{"compound": "GePdPt5Si5", "space_group": "#25", "method": "DFT (PBE)", "remark": "doubtful: it includes the strain energy of another functional's geometry", "heat of formation [eV per atom]": -0.53}
{"compound": "As2SeTe2", "space_group": "#166", "method": "PET-OMat-S+D3(BJ) (machine-learned potential)", "heat of formation [eV per atom]": -0.07}
{"compound": "K6NCl3", "space_group": "Fm-3m", "method": "PET-MAD-S 1.6 (machine-learned potential)", "heat of formation [eV per atom]": -1.08}
{"compound": "BaO2", "space_group": "#65", "method": "DFT (PBEsol)", "heat of formation [eV per atom]": -1.84, "experiment": "BaO2 (I4/mmm): formation enthalpy -634.2 kJ/mol (298 K, Kubaschewski thermochemical tables)"}
{"compound": "ordered Ga0.5In0.25Al0.25P", "space_group": "#156", "method": "DFT-LDA", "heat of formation [eV per atom]": -0.37}
{"compound": "Al2LuO6Y", "space_group": "#14", "method": "r2SCAN meta-GGA", "heat of formation [eV per atom]": -3.42}
{"compound": "GaAlAsSb", "space_group": "R3m", "method": "rSCAN", "remark": "doubtful: it includes the strain energy of another functional's geometry", "heat of formation [eV per atom]": -0.39}
{"compound": "ordered Sc0.5Ga0.5N", "space_group": "#166", "method": "r²SCAN+rVV10", "heat of formation [eV per atom]": -1.26}